Simulation summary

crystal; symmetry; system; functional; remark; calculated smallest direct gap [eV]; experiment
HfO8Sn3; #115; -; PBE0@PBE; -; 3.697; -
CdCl4Sn; #12; at the lattice parameters of PbSnCl4; HSE06 hybrid DFT; -; 4.071; -
Zn4S3Te; Cm; -; DFT (PBE); -; 0.806; -
AsBa2Cl2Cs; #187; -; GW (G0W0@PBE); -; 1.777; -
ClCsO3; #160; -0.75% equibiaxial strain in (11-20); DFT (PBE); -; 5.367; -
MoS2Se2W; #187; +3% equibiaxial strain in (0001); LDA (VWN); doubtful: the gap is so narrow that the bands may be crossed or inverted; 0.382; MoS2Se2W (alloy, P63/mmc): optical gap = 1.74 eV (nanostructure, UV-Vis absorbance)
Br6Li3Y; #225; -; HSE06@PBE; -; 3.991; -
BrFN2Ti2; #25; -; GW (G0W0@PBE); -; 1.551; -
GaInSe2; -; two-dimensional crystal, +3.2% uniaxial strain along the shortest lattice vector; r2SCAN meta-GGA; -; 1.663; -
WO3; Pm-3m; +0.8% uniaxial strain along [001]; DFT-LDA; -; 1.581; unstrained WO3 (P21/c): smallest direct gap = 3.5 eV (direct optical gap, photoelectrochemical)
O6SiZn2Zr; #146; -; HSE06@PBE; -; 5.424; -
C5Si4Sn; #156; -; GW (G0W0@PBE); -; 3.050; -
Cd6S2Se3Te; P31m; +2.4% uniaxial strain along [0001], other dimensions held; DFT-LDA; -; 0.491; -
SnSi6C7; R3m; -2.25% uniaxial strain along [0001]; r2SCAN meta-GGA; -; 2.529; -
AgGaO4Sr2; #123; -; HSE06@PBE; -; 3.259; -
La2SSe2; #187; -2.4% equibiaxial strain in (10-10); WC; -; 1.452; -